DFT results

In experiments on FeSbS (P21/c), the volume is 16.59 Å³/atom (diffraction). When gudmundite (FeSbS) is calculated with DFT-PBEsol, the volume is 16.0 Å³ per atom.